compound	symmetry	case	theory	remark	result	measured
tetragonal Sr$_{6}$SnSiO$_{2}$	P4/mmm	on the lattice of Ca6SnSiO2	r2SCAN	-	average nearest-neighbor distance 2.577 Å; avg. NN distance at the Sr site (2 neighbors) 2.384 Å	-
trigonal Nb$_{2}$Pt$_{3}$S$_{4}$Se$_{6}$	P3m1	on the lattice of V2Pt3S4Se6	rev-vdW-DF2	-	near-Fermi-level density of states (DOS, window half-width ≈ 0.4 eV) 0.421 states/eV per atom	-
Sr3Ru2O7	I4/mmm	-	PBEsol	-	cell volume per atom 12.9 A^3/atom	volume 12.96 Å³/atom (diffraction)
rhombohedral Ca$_{2}$TiRh$_{3}$	R-3m	-	PET-OMat-S (machine-learned potential)	-	lowest zone-centre optic mode frequency (negative when imaginary) -56.75 1/cm	-
CrGaF6	P-3	-	MN15	doubtful: it includes the strain energy of another functional's geometry	total-energy difference E − E(ordered R-3) -0.370 meV atom⁻¹	-
monoclinic C$_{6}$H$_{14}$N$_{8}$NiO$_{2}$	P2$_{1}$/c	at 8 GPa	rVV10	-	cell volume per atom 7.0 A^3/atom	C6H14N8NiO2 (P21/c) at ambient pressure: volume 8.97 Å³/atom (100 K, diffraction)
Ag2Mo2O7	P-1	+1% biaxial strain in the (100) plane	PBEsol	doubtful	hole effective mass m$_{h}$* harmonically averaged over directions 1.890 m_e	-
orthorhombic CaCu$_{3}$O$_{4}$	Cmmm	-1.5% uniaxial strain along [010], other dimensions held	WC	-	net magnetization 0.00 μB per atom	-
orthorhombic WAlO$_{4}$	Immm	at 20 GPa	MS-B86bl	doubtful: the cells may differ in a second way, such as a distortion that only some of them made, so their differences needn't come from the stated change	near-Fermi-level density of states (DOS, window half-width ≈ 0.4 eV) 0.466 states/eV per atom	-
orthorhombic Sc$_{2}$TaFe$_{2}$	Cmmm	-	PBEsol	without LO-TO splitting	maximum zone-center phonon frequency (no LO-TO splitting) 266 1/cm	-
orthorhombic C$_{12}$H$_{4}$N$_{4}$S$_{3}$	Pna2$_{1}$	at 3 GPa	rVV10	-	calculated lowest direct bandgap 1.101 eV	-
monoclinic Ag$_{2}$BiPO$_{6}$	C2/m	-	HSE06	-	calculated lowest direct bandgap 1.743 eV	-
thortveitite-type Mn$_{2}$V$_{2}$O$_{7}$	-	-1.6% biaxial strain in the (001) plane	HSE06	-	lowest zone-centre optic mode frequency (negative when imaginary) 79.58 1/cm	-
L10 CoNi	-	started as Cmmm	PBEsol	-	formation enthalpy 0.01 eV atom⁻¹	-
trigonal NbPtS$_{3}$Se	P3m1	-	optB86b-vdW	-	near-Fermi-level density of states (DOS, window half-width ≈ 0.2 eV) 0.399 states/eV per atom	-
TiPd3Au2	Cmmm	-	PBEsol+DMFT	-	largest paramagnetic-state d-shell local moment at long times 0.188 μ_B; highest instantaneous on-site magnetic moment of the d electrons 1.602 μ_B; quasiparticle mass enhancement factor m*/m$_{b}$ 1.146	-
orthorhombic BaCu$_{2}$GeS$_{4}$	I222	-	PBEsol	without LO-TO splitting	maximum zone-center phonon frequency (no LO-TO splitting) 376 1/cm	-
cubic Ni$_{3}$Sn	Pm-3m	on the lattice of Ni3Fe	PBEsol	-	calculated electronic band gap 0.00 eV	unstrained Ni3Sn (P63/mmc): band gap 0 eV (a metal, no gap)
monoclinic InAl$_{3}$As$_{2}$P$_{2}$	Pm	-	GFN1-xTB (tight binding)	-	cell volume per atom 22.5 A^3/atom	-
ScNi3B2	P6/mmm	-	vdW-DF2	without LO-TO splitting	maximum zone-center phonon frequency (no LO-TO splitting) 555 1/cm	-
trigonal Ru$_{5}$Pt$_{2}$Si$_{2}$Ge$_{2}$	P3m1	at 20 GPa	SCAN	-	near-Fermi-level density of states (DOS, window half-width ≈ 0.4 eV) 0.541 states/eV per atom	-
CoNiSi4	Pmmn	-3% biaxial strain in the (100) plane	r2SCAN	-	largest Co–ligand distance in the first coordination shell 2.300 Å; strain along the (100) plane normal 2.251 %	-
Y5Cu4Ga	P4/mmm	-1.2% uniaxial strain along [001]	r2SCAN	-	a-axis length 3.495 Å; unit-cell parameter c 17.25 Å; density 6.056 g cm⁻³; average nearest-neighbor distance 3.003 Å; shortest Cu nearest-neighbour distance 2.992 Å; largest Cu–ligand distance in the first coordination shell 3.016 Å	-
ZnSnSeTe	Amm2	-	HISS	-	calculated electronic band gap 0.00 eV	-
tetragonal UNi$_{2}$Ge$_{2}$	I4/mmm	+3% biaxial strain in the (100) plane, other dimensions held	HSE06	-	calculated electronic band gap 0.00 eV	unstrained UNi2Ge2 (ThCr2Si2 type, I4/mmm): band gap 0 eV (a metal, no gap)
K2CrCl2Br2	I4/mmm	-	PET-OMat-S (machine-learned potential)	-	stiffness matrix element C44 6.21 GPa; ν (Hill average) 0.300; longitudinal sound velocity v$_{l}$ (polycrystalline) 3.316 km/s; polycrystalline transverse sound velocity 1.773 km/s; Debye temperature from elastic wave velocities 190.5 K	-
InGaS2Se	Cm	-	PBEsol	-	lowest zone-centre optic mode frequency (negative when imaginary) 28.13 1/cm	-
CoZn	Pmmn	-	PBEsol+DMFT	-	largest paramagnetic-state d-shell local moment at long times 0.615 μ_B; highest instantaneous on-site magnetic moment of the d electrons 1.490 μ_B; quasiparticle mass enhancement factor m*/m$_{b}$ 2.092	-
tetragonal Ag$_{3}$Ni$_{2}$F$_{7}$	I4/mmm	at 16 GPa	MACE-MPA-0 (machine-learned potential)	-	cell volume per atom 12.0 A^3/atom	-
Sr2MgSn3	Cm	-	r2SCAN	-	Debye temperature from elastic wave velocities 194.8 K	-
orthorhombic TiRhPtCu	Pmmm	at 1.5 GPa	PBEsol	-	cell volume per atom 13.5 A^3/atom	-
orthorhombic TiGa$_{2}$	Cmmm	+1.2% uniaxial strain along [010]	r2SCAN	-	cell volume per atom 15.5 A^3/atom	-